Calculated properties

LAK run on Sr2TiFeO6 (Fm-3m) (remark: doubtful) finished: formation enthalpy = -2.89 eV per atom
r2SCAN run on kesterite Cu2ZnSnS4 finished: formation enthalpy = -0.58 eV per atom [observed: formation enthalpy -467.6 kJ/mol]
revTPSS run on cubic PtAg4 (Im-3m) (remark: doubtful: it includes the strain energy of another functional's geometry) finished: formation enthalpy = 0.61 eV per atom
PET-MAD-S 1.6 (machine-learned potential) run on monoclinic MgCdZn2S4 (Pm) finished: formation enthalpy = -1.13 eV per atom
PBE run on orthorhombic Sc5Cr2In4 (Pbam) finished: formation enthalpy = -0.18 eV per atom
rVV10 run on AlB2N2P (Cm) finished: formation enthalpy = -0.61 eV per atom
PET-OMAD-S (machine-learned potential) run on rhombohedral ordered SnS0.5Se0.5 (R-3m), R-3m order with 38% unlike pairs finished: formation enthalpy = -0.45 eV per atom
BLYP run on orthorhombic MnFeRuNi5 (Pmm2) (remark: doubtful: it includes the strain energy of another functional's geometry) finished: formation enthalpy = 0.03 eV per atom
LDA run on orthorhombic B3N2P (Imm2) finished: formation enthalpy = -0.77 eV per atom
PBE run on NiAs-type CrSe (P63/mmc) (remark: not the ground state) finished: formation enthalpy = -0.30 eV per atom
PBEsol+SOC run on Zr2AlN MAX phase (remark: doubtful: it includes the strain energy of another functional's geometry) finished: formation enthalpy = -1.22 eV per atom
PET-OMat-S (machine-learned potential) run on tetragonal Co8GeN (P-42m) finished: formation enthalpy = 0.30 eV per atom
PBE+U run on YMnNbO6 (P312) finished: formation enthalpy = -2.94 eV per atom
r2SCAN run on Rb5Cd2As3 (I4/mmm) finished: formation enthalpy = -0.31 eV per atom
PBE run on WMoN2 (P-3m1) finished: formation enthalpy = -0.31 eV per atom
PET-MAD-S 1.6 (machine-learned potential) run on TaNb4N5 (Cm) finished: formation enthalpy = -1.37 eV per atom
PBE+U run on Na2MnOF4 (Cmc21) finished: formation enthalpy = -2.59 eV per atom
SevenNet-0 (machine-learned potential) run on tetragonal Ca2BiTaO6 (I4/m) finished: formation enthalpy = -2.49 eV per atom
MACE-MPA-0 (machine-learned potential) run on hexagonal CoRu3 (P-6m2) finished: formation enthalpy = 0.13 eV per atom
r2SCAN run on rhombohedral ReRu (R-3m) (remark: doubtful: it includes the strain energy of another functional's geometry) finished: formation enthalpy = 0.06 eV per atom
PBE run on AuCuSnBi (P3m1) finished: formation enthalpy = -0.05 eV per atom
r2SCAN run on NaLaHf2Te6 (Amm2) (remark: doubtful: it includes the strain energy of another functional's geometry) finished: formation enthalpy = -0.95 eV per atom
PBE run on orthorhombic YScInN3 (Imm2) (remark: doubtful: it includes the strain energy of another functional's geometry) finished: formation enthalpy = -1.11 eV per atom
PBE+U run on trigonal Ir2Mn4O9 (P-3c1) finished: formation enthalpy = -1.63 eV per atom
r2SCAN run on tetragonal Pb2CGe (P-4m2) finished: formation enthalpy = 0.98 eV per atom
PBE run on cubic Sr2CuSbO6 (Fm-3m) (remark: doubtful: it includes the strain energy of another functional's geometry) finished: formation enthalpy = -1.75 eV per atom
r2SCAN run on rock-salt HfC finished: formation enthalpy = -1.18 eV per atom [observed: formation enthalpy -52.3 kcal/mol (298 K)]
PBEsol run on α′-CoFe finished: formation enthalpy = -0.03 eV per atom
rSCAN run on SnI2, nanosheet (remark: doubtful: it includes the strain energy of another functional's geometry) finished: formation enthalpy = -0.68 eV per atom
LDA run on Sn2SeTe (R-3m) finished: formation enthalpy = -0.31 eV per atom
rev-vdW-DF2 run on monoclinic Al3B5N8 (Pm) finished: formation enthalpy = -1.00 eV per atom
PBE run on orthorhombic TaCoB2 (Pnma) finished: formation enthalpy = -0.64 eV per atom